At the GGA-PBE level, MnFe$_{2}$CoNi$_{2}$ [P2/m] (-0.8% uniaxial deformation along [010]) shows a mean atomic volume of 12 A^3/atom. According to PBE+D3(BJ), aluminum chloride [#12] ((001)-plane biaxial strain: +1.2%) has an electron effective mass of 1.18 m0. At the GGA-PBE level, a sheet of Ge2SSe (+2.4% biaxial strain in its plane) shows an average nearest-neighbor distance of 2.469 Å, a height difference Δz between the highest and lowest atoms of 2.484 Å, a minimum first-shell distance around S of 2.395 Å and a longest S–neighbour distance in the first coordination sphere of 2.541 Å. At the GGA-PBE level, ordered Si$_{0.125}$Ge$_{0.875}$ [Pmm2] shows a mean atomic volume of 24 A^3/atom. As measured, WS2 (P63/mmc) has a volume of 17.68 Å³/atom (diffraction). At the LDA level, 2H-WS2 [P63/mmc] shows a mean atomic volume of 17 A^3/atom. According to GGA-PBEsol, HgGa$_{5}$ [P$\bar{6}$m2] has an average DOS within approximately ±0.2 eV of the Fermi level of 0.354 states/eV per atom. In experiments on ThBi2 (P4/nmm) at ambient pressure, the volume is 31.27 Å³/atom (diffraction). According to r²SCAN, ThBi$_{2}$ [P4/nmm] (at a pressure of 2 GPa) has a mean atomic volume of 31 A^3/atom. At the PET-OMAD-S (machine-learned potential) level, CuZn$_{2}$ScSe$_{4}$ [I$\bar{4}$2m] (biaxially strained by -1% in the (001) plane) shows a mean atomic volume of 23 A^3/atom. Experimentally, AlPO4 (α-quartz type, P3121) has a shear modulus of 33.02 GPa (298 K, Hill average from single-crystal constants, ultrasonic pulse). At the MACE-MPA-0 (machine-learned potential) level, AlPO$_{4}$ [I$\bar{4}$] shows a Hill shear modulus of 23.53 GPa, a Hill-averaged Young's modulus of 52.55 GPa, an elastic constant C$_{11}$ of 74.69 GPa, an elastic constant C$_{12}$ of -27.58 GPa, an elastic constant C$_{13}$ of 14.10 GPa and an elastic constant C$_{33}$ of 62.31 GPa. At the GGA-PBEsol level, Fe2CoNi [P4/mmm] (-1.5% uniaxial strain along [100]) shows a calculated energy band gap of 0.0 eV. According to GGA-PBEsol, InGa3AlSbAs4 [Cm] has a mean atomic volume of 25 A^3/atom. Experimentally, unstrained Mn0.5Cr0.5O2 (alloy, orthorhombically distorted rutile, CaCl2 type, Pnnm) has a saturation moment per atom of 0.107 μB. According to PBE+U, CrMnO4 [P21/m] (+1.6% uniaxial strain along [001]) has a magnetic moment of 0.8 μB/atom.